DFT results

Crystal  Space group  System  Method  Volume [Å³/atom]  measured
ordered Hg₀.₅Zn₀.₅Se  R3m  biaxially strained by +2% in the (0001) plane  PBEsol+D3(BJ)  25.1  -
B₃N₂As  Imm2  -  DFT-PBEsol  8.1  -
As₂FeAlO₆  Pmm2  -  rev-vdW-DF2  11.6  -
chalcopyrite AgInSe2  I-42d  at 1.5 GPa  DFT-PBE  28.0  AgInSe2 (I-42d) at ambient pressure: volume = 27.27 Å³/atom (diffraction)
Bi4TeSe  P-3m1  -  SevenNet-0 (machine-learned potential)  34.6  -
PbSnSe₂  R3m  -  rev-vdW-DF2  33.7  -
PdHg2Zn  Pmm2  +1.5% biaxial strain in the (001) plane  PET-OMat-S (machine-learned potential)  19.0  -
AuNiPdSn  P3m1  -  DFT-PBEsol  16.5  -
MgSnO₂  P4mm  -  SevenNet-l3i5+D3(BJ) (machine-learned potential)  16.6  -
Y₂Sc₃InSb₆  Cm  -  PET-OMat-S (machine-learned potential)  27.8  -
K₂TiCl₆  Fm3̄m  -  DFT (LDA)  23.2  volume = 26.08 Å³/atom (diffraction)
ordered Al₀.₇₅Ga₀.₂₅N  Pm3̄m  at 16 gigapascals  SCAN  8.2  -
ordered Sn₀.₅Si₀.₅O₂  Cmmm  biaxially strained by +1.6% in the (100) plane  DFT (LDA)  9.9  -
MnFePtNi₅  Imma  -  PET-OMat-S (machine-learned potential)  11.9  -
LaYS₃  P3m1  +1% axial strain in the [112̄0] direction  DFT-PBEsol  24.0  -
Pd  -  -  optB88-vdW  15.2  volume = 14.71 Å³/atom (diffraction)
cubic BaTiO₃  -  -  DFT-PBE  13.0  volume = 12.86 Å³/atom (diffraction)
TaTiSi2  R-3m  -  DFT-PBEsol  16.3  -
GeSi₂O₆  C2  biaxially strained by +1.5% in the (001) plane  PET-OMat-S (machine-learned potential)  14.0  -
TiSn₂S₄Se₂  P3̄m1  biaxially strained by -1.6% in the (0001) plane  PET-MAD-S 1.6+D3(BJ) (machine-learned potential)  22.3  -
TiO₂  Fd3̄m  biaxially strained by +1.5% in the (001) plane  DFT (LDA)  23.9  unstrained TiO2 (P42/mnm): volume = 10.41 Å³/atom (diffraction)
ScGaAl₂O₆  Cm  -  DFT-PBEsol  10.6  -
TaNbFe4In2  R-3m  +1.2% biaxial strain in the (0001) plane  PET-OMAD-S (machine-learned potential)  14.1  -
CsPbBrCl₂  P4/mmm  -  DFT-PBE  39.5  -
TiZrSe₂Te₂  Pm  -  optB88-vdW  27.3  -
Ge₄SSeTe₂  C2/m  -  DFT (LDA)  22.5  -
Ba3In2O3Te3  Imm2  -  DFT-PBEsol  28.3  -
phenacite-type Ge₃N₄  -  -  DFT-r2SCAN  12.4  -
Ga5P3As2  I-4m2  -  GFN1-xTB (tight binding)  23.0  -
ordered Sn₀.₅Ge₀.₅  P6₃mc  -  PW91  29.8  -
CdLaScO₄  I4mm  -  SevenNet-l3i5 (machine-learned potential)  15.2  -
Ti₃SiSe₈  C2/m  -  DFT-PBEsol  20.6  -